r²SCAN+D3(BJ) run on trigonal MoHfS3Te (space group P3m1) (remark: without LO-TO splitting) finished: top zone-centre optical mode = 435 1/cm
MACE-MPA-0+D3(BJ) (machine-learned potential) run on tetragonal Zn3MgO4 (space group P-4m2) finished: E_form = -1.9 eV/atom
PET-OMAD-S (machine-learned potential) run on perovskite ZnKF3, +1.5% isotropic strain within the (001) plane finished: cell volume per atom = 14 Å3/atom; vs observed: unstrained ZnKF3 (Pm-3m): volume 13.29 Å³/atom (diffraction)
DFT-HSE06 run on MgMoN2 (space group P63/mmc), +3% biaxial strain in the (0001) plane, other dimensions held finished: computed band-gap energy = 0.7 eV
DFT-PBEsol run on Rb2ZnGeS4 (space group I-42m) finished: softest optical mode frequency at q = 0 (negative if unstable) = 55.21 1/cm, orientationally averaged electronic relative permittivity εr,∞ = 4.744, long-wavelength index of refraction (isotropic average) = 2.178, double refraction (ne − no) = 0.277
rVV10 run on monoclinic SnPtSeS2 (space group C2/m), -0.75% isotropic strain within the (010) plane finished: elastic strain energy = 0.439 meV/atom, mean in-plane stress σ∥ (positive = tensile) = -0.379 GPa
DFT-r2SCAN run on chalcopyrite CuGaTe2 (space group I-42d), +3% uniaxial strain along [100], other dimensions held finished: elastic strain energy = 5.852 meV/atom, σ_uniaxial (tensile > 0) = 2.252 GPa
TASK run on orthorhombic SnSrBaO4 (space group Cmcm) (remark: doubtful) finished: reciprocal of the direction-averaged inverse hole effective mass = 1.584 m0
PET-OMat-S (machine-learned potential) run on orthorhombic CrNb5 (space group Cmmm) finished: bulk modulus B = 179 GPa
DFT (LDA) run on monoclinic Ge4S2SeTe (space group Cm) (remark: doubtful: the gap is so narrow that the bands may be inverted) finished: electron band mass = 0.13 m0
DFT-HSE06 run on rhombohedral Zn2CaSeO6 (space group R3) finished: computed min. direct gap = 3.711 eV
DFT-HSE06 run on trigonal BAl3N2P2 (space group P3m1) finished: computed band-gap energy = 0.0 eV